We ran TASK on monoclinic Sn₂Sb₃O₁₀ (C2/m, monoclinic) and found that its density of states N(E) averaged over approximately EF ± 0.4 eV is 0.181 states/eV per atom.

We ran DFT-PBEsol on monoclinic BaCa₃Ge₄O₁₂ (Pm, monoclinic) and found that its volume is 11 Å3/atom.

When WAu (Pm-3m) is calculated with EAM (force field) (remark: without LO-TO splitting), the highest Γ-point phonon frequency is 140 cm⁻¹.

We ran SevenNet-0 (machine-learned potential) on cubic SnP₂ (Pa-3, cubic) and found that its formation energy per atom is 0.0 eV per atom.

When La2Ni3 (Cmce) (+2% uniaxial strain along [001], other dimensions held) is calculated with MACE-MPA-0 (machine-learned potential), the strain energy per atom is 1.963 meV per atom and the tension-positive uniaxial stress is 1.610 GPa.

When tetragonal carbon disulfide (P4₂/mnm, tetragonal) is calculated with vdW-DF2, the volume is 28 Å3/atom.

When orthorhombic Ca₂ScBiSn₂O₉ (Cmmm, orthorhombic) is calculated with MACE-MPA-0 (machine-learned potential), the lowest ω_opt(Γ) (< 0 if imaginary) is -198.6 cm⁻¹.

We ran hybrid DFT (HSE06) on rhombohedral IrCu₄Al₂ (R-3m, rhombohedral) and found that its theoretical VBM–CBM gap is 0.0 eV.

When HfZr2CoNi2Al3 (Amm2) (-1% biaxial strain in the (001) plane) is calculated with DFT (r2SCAN), the lattice parameter a is 3.476 angstrom, the lattice constant b is 11.64 angstrom, the lattice constant c is 6.887 angstrom, the volumetric mass density is 7.369 g/cm³, the mean nearest-neighbour distance is 2.544 angstrom and the d_min(Al–first shell) is 2.408 angstrom.

We ran HISS on tetragonal ditantalum silicide (I4/mcm, tetragonal) (uniaxially strained by -1.6% along [100]) and found that its volume is 16 Å3/atom.

When LiBi4Ta3O14 (C2/c) is calculated with DFT-PBEsol, the theoretical VBM–CBM gap is 3.2 eV. When it is measured, the band gap is 3.5 eV (UV-visible spectra).

When TaW2Co (Fm-3m) is calculated with DFT (LDA) (remark: not the ground state), the density of states N(E) averaged over approximately EF ± 0.2 eV is 1.089 states/eV per atom, the average Fermi velocity is 2.693 10⁵ m/s, the spin polarization ratio near the Fermi energy is -3.95 % and the maximum site-projected spin moment is 0.976 μB.

When CaC2 (I4/mmm) (at 8 GPa) is calculated with DFT-PBEsol, the volume is 14 Å3/atom. Measurements on CaC2 (P-1) at ambient pressure find a volume of 16.32 Å³/atom (diffraction).

We ran DFT (LDA) on orthorhombic Mn₃SnN (Cmcm, orthorhombic) and found that its density of states N(E) averaged over approximately EF ± 0.2 eV is 1.151 states/eV per atom, its spin polarization ratio near the Fermi energy is -12.97 % and its maximum site-projected spin moment is 2.295 μB. Experiment gives Mn3SnN (T1 tetragonal (c/a > 1)) an ordered moment of 3.5 μB (for Mn, Mn(III) site, approximate, preliminary data, neutron diffraction).

We ran DFT (r2SCAN) on rhombohedral In₅Ga₂PSb₆ (R3m, rhombohedral) ((0001) plane strained biaxially by +2%) and found that its strain energy per atom is 7.677 meV per atom and its average of the two in-plane principal stresses (tension taken as positive) is 1.885 GPa.

When orthorhombic TiBr₂Cl (Amm2, orthorhombic) ((100) plane strained biaxially by -0.5%) is calculated with rev-vdW-DF2, the volume is 27 Å3/atom.

When MnAl2SnO6 (R3) is calculated with hybrid DFT (HSE06), the magnetic moment per atom is 0.5 Bohr magnetons per atom.

We ran HSE06+D3(BJ) on orthorhombic V₂TiMoS₈ (Pmm2, orthorhombic) and found that its density of states N(E) averaged over approximately EF ± 0.4 eV is 0.145 states/eV per atom, its spin polarization ratio near the Fermi energy is 19.46 % and its maximum site-projected spin moment is 0.918 μB.

We ran rMS-RPBEl on tetragonal TaNb₉ (P4/mmm, tetragonal) ((001) plane strained biaxially by +2%) (remark: doubtful: the k-mesh, or the interpolation on it, may be too coarse) and found that its density of states N(E) averaged over approximately EF ± 0.2 eV is 1.604 states/eV per atom.

When Mo3AsP2 (R32) (R32 order with 42% unlike pairs) is calculated with WC (remark: doubtful: it includes the strain energy of another functional's geometry), the ΔE relative to the R32 ordered structure (67% unlike pairs) is -14.23 meV per atom.

When rhombohedral Mg₅ZnSSe₅ (R3, rhombohedral) is calculated with PET-MAD-S 1.6 (machine-learned potential), the formation energy per atom is -1.4 eV per atom.

When rhombohedral Ti₃CoS₆ (R3, rhombohedral) (ordering with R3 symmetry, 55% of pairs unlike) is calculated with DFT (r2SCAN), the magnetic moment per atom is 0.2 Bohr magnetons per atom. In experiments on Ti3CoS6 (phase not stated), the saturation moment per atom is 0.05 μB (saturation moment, per intercalated metal atom).

We ran PBEsol+SOC on tetragonal Ni₂MnGa (I4/mmm, tetragonal) (at a pressure of 15 GPa) (remark: doubtful: the average over energy may be far from the value at the Fermi level itself, and can even change the other way) and found that its density of states N(E) averaged over approximately EF ± 0.2 eV is 0.512 states/eV per atom.

When triclinic C₂₀H₂₈O₄ (P-1, triclinic) is calculated with TM (remark: doubtful: it includes the strain energy of another functional's geometry), the formation energy per atom is -0.2 eV per atom.

We ran DFT (r2SCAN) on hexagonal HfZr₃P₄ (P-6m2, hexagonal) (ordering with P-6m2 symmetry, 15% of pairs unlike) and found that its volumetric mass density is 6.465 g/cm³, its mean nearest-neighbour distance is 2.611 angstrom, its lattice parameter a is 3.697 angstrom and its lattice constant c is 25.00 angstrom.

We ran DFT (r2SCAN) on cubic Au₂Al₃Zn (Pn-3m, cubic) and found that its formation energy per atom is -0.4 eV per atom.

We ran HSE06+D3 on C18H24N2O4 (P-1) (at 1 GPa) and found that its theoretical VBM–CBM gap is 1.7 eV.

We ran DFT-PBEsol on tetragonal Cs₂MoOCl₅ (I4mm, tetragonal) and found that its volume is 29 Å3/atom.

We ran DFT (r2SCAN) on cubic Sc₂IrZn (Fm-3m, cubic) (remark: without LO-TO splitting) and found that its highest Γ-point phonon frequency is 260 cm⁻¹.

We ran DFT-PBEsol on tetragonal Mn₂PdAl₃ (P4/mmm, tetragonal) (opposite spins on successive (110) layers) and found that its volumetric mass density is 6.212 g/cm³ and its mean nearest-neighbour distance is 2.578 angstrom.

We ran DFT (r2SCAN) on tetragonal PbNbNO₂ (P4/mmm, tetragonal) (at a pressure of 3 GPa) and found that its volume is 13 Å3/atom.

We ran DFT (r2SCAN) on orthorhombic Hf₂Mn₂Zn (Immm, orthorhombic) and found that its volumetric mass density is 11.15 g/cm³, its mean nearest-neighbour distance is 2.422 angstrom, its lattice parameter a is 3.980 angstrom, its lattice constant b is 5.162 angstrom, its lattice constant c is 7.715 angstrom and its average nearest-neighbor distance at the 10-coordinate Mn site is 2.670 angstrom.